Computed values

Within LDA, CO2 in P4_2/mnm (at 1 GPa) is found to have a calculated smallest direct gap of 6.715 eV.

Ta2NbWSe8 in Pmm2 was studied in PBEsol, where its density of states within about 0.4 eV of the Fermi level equals 0.588 states/eV per atom.

Ca5B3O9F in Cm (+4.5% shear strain between [100] and [010]) was studied in HSE06, where its onset of strong absorption (10 per μm) equals 7.878 eV, its reflectance at 589 nm equals 5.902 %, its refractive index at 589 nm equals 1.642, its extinction coefficient at 589 nm equals 0.000, its refractive index at 193 nm equals 1.854 and its extinction coefficient at 193 nm equals 0.001.

Within PBEsol+DMFT, CrAl2 in P6/mmm is found to have a largest lasting moment of a d shell in the paramagnet of 0.636 μB, a largest instantaneous moment of a d shell of 2.122 μB and a mass enhancement of the quasiparticles of 1.565.

Ti4AlN3 MAX phase (shear strain of +1.8% between the [1-100] and [11-20] directions) was studied in HSE06, where its calculated band gap equals 0.00 eV. As measured, unstrained Ti4AlN3 (P63/mmc) has a band gap of 0 eV (a metal, no gap).

Na3AuTe2 in I4_132 was studied in SevenNet-0 (machine-learned potential), where its volume equals 32.5 Å³/atom.

alpha-La2WO6 (-2.25% (001) biaxial strain) was studied in MACE-MPA-0 (machine-learned potential), where its volume equals 15.1 Å³/atom. Experimentally, unstrained La2WO6 (Pmn21) has a volume of 15.04 Å³/atom (298 K, diffraction).

Within PBEsol, BaZnGa2Al in I-4m2 is found to have a density of states within about 0.2 eV of the Fermi level of 0.331 states/eV per atom.

Within r2SCAN, Al3GaS4Te2 in Cm is found to have a mean distance from the Al site to its 4 nearest neighbours of 2.386 Å.

Within PBEsol, Ag2CdSiS2Se2 in C2 (-0.8% uniaxial strain along [010]) is found to have a volume of 23.1 Å³/atom.

MgPb2Sn2Te5 in R3m was studied in HSE06, where its calculated smallest direct gap equals 0.804 eV.

Within GLLB-SC, MgZnCo4S8 in F-43m is found to have a calculated smallest direct gap of 1.544 eV.

Within HSE06, HgMg2Zn2SeTe4 in Cm (+2% biaxial (010) strain at constant perpendicular cell length) is found to have a calculated band gap of 1.00 eV.

Within B3PW91, CCl3F3Ge in C2/m (keeping the CCl3F3Si lattice) is found to have a calculated smallest direct gap of 6.705 eV.

Within r2SCAN, ordered AlP0.25As0.75 in Amm2 is found to have a bulk modulus of 80 GPa.

Zn4BiSe2Cl in I4/mmm was studied in r2SCAN, where its density of states within about 0.2 eV of the Fermi level equals 0.306 states/eV per atom.